Within PBE, BaSnZr2O6 (P4/mmm) is found to have a V/N of 14.9 Å3/atom.
In the lab, Al2O3 (R-3c) shows a volume of 8.50 Å³/atom (diffraction). Al2O3 (Pnnm) was studied in PBE, where its V/N equals 13.8 Å3/atom.
Sr2SbVO6 (Pm) (+1% uniaxial strain along [100]) was studied in SevenNet-l3i5 (machine-learned potential), where its V/N equals 16.3 Å3/atom.
Within PBEsol, B2SbAs (P-4m2) is found to have a V/N of 15.7 Å3/atom.